First-principles data

compound, space group, system, lab value, theory, remark, result
CdZnSeTe, R3m, -, -, revPBE+D3(BJ), -, volume 28 Å³/atom
Li2Ag4O3, P-3m1, -, -, SevenNet-0 (machine-learned potential), without LO-TO splitting, top optical phonon 463 cm-1
Sb2Te2Se, -, nanosheet, -, DFT-PBEsol, -, ionization energy 5.0 eV
WMo3S4Se4, Pm, -1% isotropic strain within the (001) plane, -, PET-OMAD-S+D3(BJ) (machine-learned potential), -, volume 17 Å³/atom
CoCu, P63/mmc, uniaxially strained by +0.8% along [1-100], -, DFT-PBE, -, net moment 0.8 μB/atom
AgNa7O4, R-3m, -, -, DFT-PBE, -, mean electron mass 0.44 m_e
Sn2SiGeO8, Pm, -, -, GW (G0W0@PBE), -, theoretical band gap 2.8 eV
perovskite KFeF3, -, -, volume 13.98 Å³/atom (diffraction), DFT (LDA), not the ground state, volume 13 Å³/atom
fluorite-type SnO2, Fm-3m, at 3 GPa, SnO2 (P42/mnm) at ambient pressure: volume 11.91 Å³/atom (diffraction), PBE+SOC, -, volume 11 Å³/atom
ScInO3, R3c, -, -, MACE-MPA-0 (machine-learned potential), -, volume 13 Å³/atom
CsCl-type CsI, -, pressure: 2 GPa, "CsI (CsCl type, Pm-3m) at ambient pressure: electron mass 0.42 m_e (band mass, not polaron mass)", PBEsol+D3(BJ), -, mean electron mass 0.42 m_e
rutile GeO2, P42/mnm, -, volume 9.21 Å³/atom (diffraction), revPBE+D3(BJ), -, volume 10 Å³/atom
CaZnO2, I41/amd, -, -, PBE+D3(BJ), -, energy of formation -2.2 eV/atom
Li2BiNbO6, R-3, -, -, DFT (LDA), -, hole mass (harmonic mean over directions) 2.022 m_e
Mg2GaAl3O8, C2/m, "(100)-plane biaxial strain: -2.4%, cell clamped out of plane", -, DFT-PBE, -, "energy relative to the unstrained cell 16.40 meV/atom; mean in-plane stress, positive in tension -11.35 GPa"
Li2PdIn, F-43m, +1.5% uniaxial strain along [111], -, PET-MAD-S 1.6 (machine-learned potential), -, "energy relative to the unstrained cell 0.822 meV/atom; uniaxial stress, positive in tension 1.133 GPa"
Hf3Si4C3Ge4, R3m, -, -, r2SCAN+rVV10, -, volume 17 Å³/atom
LiFeHf2O6, Pmm2, pressure: 8 GPa, -, DFT-r2SCAN, -, volume 12 Å³/atom
ZrSnGe4Si2O16, Cm, uniaxially strained by -1.6% along [001], -, rigid-ion Morse (force field), -, "energy relative to the unstrained cell 2.662 meV/atom; uniaxial stress, positive in tension -5.434 GPa"
antifluorite Rb2O, Fm-3m, -, -, DFT (LDA), -, theoretical band gap 1.4 eV
TiW, Cmmm, -, -, DFT-PBE, -, lattice constant a 3.173 Å; lattice constant b 4.542 Å; lattice constant c 4.487 Å; density 11.90 g/cm³; mean distance to the nearest neighbour 2.748 Å; shortest distance from Ti to its first shell of neighbours 2.748 Å
NaSi2N3, Cmc21, -2.4% uniaxial strain along [010], "unstrained NaSi2N3 (Cmc21): volume 10.59 Å³/atom (293 K, diffraction)", PET-OMAD-S (machine-learned potential), -, volume 11 Å³/atom
BaCuTiO4, I4mm, pressure: 8 GPa, -, DFT-PBE, doubtful, density of states within about 0.2 eV of the Fermi level 0.094 states/eV per atom
h-MgO, P63/mmc, -, -, DFT-PBEsol, -, energy relative to the rocksalt structure 66.44 meV/atom